Computed values

NaZn$_2$Al$_2$ [I4/mmm]; PET-OMat-S (machine-learned potential) (remark: without LO-TO splitting); top zone-centre optical mode 339 cm-1
AlB$_3$N$_3$Sb [Pmm2]; vdW-DF-C09 (remark: doubtful); electronic DOS in a window of about ±0.2 eV centered on the Fermi energy 0.137 states/eV per atom
W2MoSi6 [C222], +1% biaxial strain in the (001) plane; GGA-PBE; lattice parameter a 4.663 Å; lattice constant b 8.085 Å; unit-cell edge length c 6.594 Å; mass density 8.446 g cm⁻³; mean NN distance 2.569 Å; minimum distance from Si to its nearest neighbors 2.562 Å
TaTiSi$_2$ [Cmmm], in the ZrTiSi$_2$ lattice; LDA (VWN); electronic DOS in a window of about ±0.2 eV centered on the Fermi energy 0.590 states/eV per atom
InAl5As6 [Pmm2]; GGA-PBEsol (remark: doubtful); direction-averaged optical dielectric constant 10.18; orientationally averaged refractive index in the long-wavelength limit 3.190
KScSn$_2$O$_6$ [Amm2], in the KScTi$_2$O$_6$ lattice; r²SCAN; effective mass of electrons 0.31 m0
Ag$_4$AsF [R$\bar{3}$m]; PBE+D3(BJ); electronic DOS in a window of about ±0.2 eV centered on the Fermi energy 0.182 states/eV per atom
Zr$_3$WRu$_2$Si$_3$ [Amm2], -1.5% (001) biaxial strain; GGA-PBE; atomic volume 16.0 Å3/atom
NaLa$_2$FeO$_6$ [R$\bar{3}$], -1% (11$\bar{2}$0) biaxial strain; GGA-PBEsol; atomic volume 12.0 Å3/atom
HfTiS$_4$ [P2/m], [010]–[001] shear strain: +0.75%; rev-vdW-DF2; strain energy 0.222 meV/atom; τ 0.472 GPa
CoPd$_5$I$_2$, freestanding sheet; GGA-PBEsol; lattice parameter a 3.958 Å; mean NN distance 2.677 Å; thickness between the outermost atoms 7.288 Å
NaLi$_2$CuZrSe$_4$ [P$\bar{4}$2m]; GGA-PBE (remark: doubtful); directionally averaged hole effective mass (harmonic mean) 1.845 m0
Ba$_3$HfTi$_2$O$_9$ [P4/mmm]; GGA-PBEsol (remark: doubtful); directionally averaged hole effective mass (harmonic mean) 1.239 m0
BeTiCTe [R3m]; rev-vdW-DF2; mass density 5.260 g cm⁻³; mean NN distance 2.044 Å; lattice parameter a 3.341 Å; unit-cell edge length c 19.25 Å; mean first-shell distance ⟨R⟩ for the Ti site 1.864 Å
Ge$_5$Si$_3$ [P3m1], under 2 GPa; PET-MAD-S 1.6 (machine-learned potential); atomic volume 21.2 Å3/atom
cubic ZrO$_2$; WC; calculated lowest direct band-gap energy E$_{dir}$ 3.775 eV [experiment: ZrO2 (monoclinic, P21/c): smallest direct gap 5.3 eV (electron energy loss spectroscopy)]